Simulation summary

| crystal | space group | system | experimental value | method | remark | result |
|---|---|---|---|---|---|---|
| (110)-oriented RuRhAlSi surface | F-43m | film 4.2 angstroms in thickness | - | HSE12s | doubtful | electronic density of states near the Fermi level (within about 0.2 eV) 0.393 states/eV per atom |
| (001)-oriented Cu2Al surface | I4_1/amd | film 5.6 angstroms in thickness | - | r2SCAN+D3(BJ)-ATM | - | E_vac − EF 4.4 eV |
| (311)-oriented L12 CrPt3 surface | - | film 5.8 angstroms in thickness | - | DFT (PBEsol) | - | mean nearest-neighbour (NN) spacing 2.571 Å; film thickness measured between the outermost atomic centers 4.492 Å; smallest interatomic separation 2.461 Å |
| HfSiC2 | P-4m2 | neutral Vac(Hf), 32-atom cell, μi = μi(pure element) | - | hybrid DFT (HSE06) | doubtful: it includes the strain energy of another functional's geometry | E_form 4.3 eV |
| two-layer pseudowollastonite (CaSiO3) | - | Hf(Ca) (site 2 of 2), 1-in-6 replacement | - | r2SCANh | - | theoretical largest spacing between adjacent energy levels near the Fermi level 4.818 eV; theoretical energy gap between occupied and unoccupied states 1.033 eV; total spin moment per cell 2 μB; maximum spin magnetic moment on a single atom 1.006 μB |
| ZrTi2N3 | P-3m1 | neutral Vac(N) (site 2 of 4), 48 atoms per supercell | - | DFT (PBEsol) | - | electronic density of states near the Fermi level (within about 0.4 eV) 0.382 states/eV per atom |
| YAsS4 | P-1 | sheet, 1L | - | r2SCAN+D3(BJ) | - | cleavage energy Ecl 0.3 J/m² |
| CaAuBi | Cmc2_1 | neutral Vac(Au), 24 atoms per supercell | - | hybrid DFT (HSE06) | doubtful: the average over energy may be far from the value at the Fermi level itself, and can even change the other way | electronic density of states near the Fermi level (within about 0.4 eV) 0.133 states/eV per atom |
| NbIrCuAl | F-43m | - | - | LAK | - | theoretical electronic band gap 0.2 eV |
| Sr4ZnHg3O8 | R-3m | - | - | MACE-MPA-0+D3(BJ) (machine-learned potential) | - | average volume per atom 20 A^3/atom |
| (11-20)-oriented CsLaSTe surface | R3m | film 8.9 angstroms in thickness | - | DFT (r2SCAN) | - | ionization potential (IP) 4.3 eV |
| (110)-oriented Mg2ScZn surface | P4mm | film 8.9 angstroms in thickness | - | HSEsol | - | E_vac − EF 3.7 eV |
| V3W3Cr2 | Immm | (010) surface, 8.5 Å film | - | DFT (PBEsol) | - | E_vac − EF 4.8 eV |
| NaTiS2 | - | (11-20) film, ~10 Å thick, outermost Na replaced by Li | - | DFT (PBEsol) | - | mean nearest-neighbour (NN) spacing 2.446 Å; thickness t measured between outermost atomic centres 8.945 Å; shortest interatomic distance between a substituted site and the remainder of the film 2.484 Å |
| NaNb3O8 | Pmmn | - | a = 3.784, b = 8.771, c = 10.16 Å (diffraction, on the paper's own axes) | hybrid DFT (HSE06) | - | unit cell dimension a 3.771 Å; b 8.795 Å; lattice parameter c 10.32 Å |
| (11-20)-oriented AuCoS2 surface | P6_3/mmc | film 8.3 angstroms in thickness | - | hybrid DFT (HSE06) | - | ionization potential (IP) 6.2 eV |
| Na6AsPS8 | Pm | - | - | hybrid DFT (HSE06) | - | enthalpy of formation -0.9 eV/atom |
| Au4InSb | P2/c | - | - | DFT (PBEsol) | - | unit cell dimension a 7.102 Å; b 6.494 Å; lattice parameter c 5.537 Å |
| Pd5Cu4 | I4/mmm | - | - | MEAM (force field) | - | Voigt–Reuss–Hill shear modulus 47.73 GPa; Hill-averaged Young's modulus 131.3 GPa; elastic constant C11 245.6 GPa; elastic constant C12 140.6 GPa; elastic constant C13 157.8 GPa; elastic constant C33 187.4 GPa |
| Sn3Ge3Se5Te | P3m1 | neutral Se(i), 36-atom cell, μi = μi(pure element) | - | hybrid DFT (HSE06) | doubtful: it includes the strain energy of another functional's geometry | E_form 2.2 eV |
| Cd2BiSbO6 | R3 | - | - | DFT-LDA | - | B0 124 GPa |
| Pd7InSb2As2 | C2/m | neutral As-on-Pd antisite (12-fold site), 48-atom cell | - | HISS | - | electronic density of states near the Fermi level (within about 0.4 eV) 0.259 states/eV per atom |
| (010)-oriented YHOSe surface | P2_1/m | film 11.8 angstroms in thickness | - | DFT (PBEsol) | - | CBM depth below vacuum 2.6 eV |
| Ca2AgGaSe4 | I-42m | - | - | DFT (r2SCAN) | - | enthalpy of formation -1.2 eV/atom |